r2SCAN gives a (11-20)-oriented surface of MgAs$_{2}$O$_{6}$ in P-31m, trigonal (4.8 Å slab) a calculated smallest direct gap of 2.606 eV.
HSE06+D3 gives Ga$_{2}$Te$_{5}$ in C2/m, monoclinic a calculated smallest direct gap of 1.358 eV. Measurements on Ga2Te5 (I4/m) find a smallest direct gap of 1.36 eV (film, optical absorption corrected for scattering).
HSE06 gives Lu$_{2}$Ge$_{2}$O$_{7}$ in C2/m, monoclinic a calculated smallest direct gap of 5.741 eV.
HSE06 gives FrK$_{2}$H$_{3}$ in P-3m1, trigonal a calculated smallest direct gap of 3.351 eV.
SOGGA predicts that a (11-20)-oriented surface of InAl$_{4}$P$_{3}$Sb$_{2}$ in R3m, rhombohedral (6.2 Å slab) has a calculated smallest direct gap of 0.205 eV.
SCAN predicts that a (11-20)-oriented surface of Ba$_{2}$NH in P-3m1, trigonal (9.6 Å slab) has a calculated smallest direct gap of 0.847 eV.
HISS gives NaAlSe$_{2}$ in C2/m, monoclinic a calculated smallest direct gap of 4.041 eV.
HSE06 gives Al$_{2}$MoO$_{6}$ in P4$_{2}$/mnm, tetragonal a calculated smallest direct gap of 2.323 eV.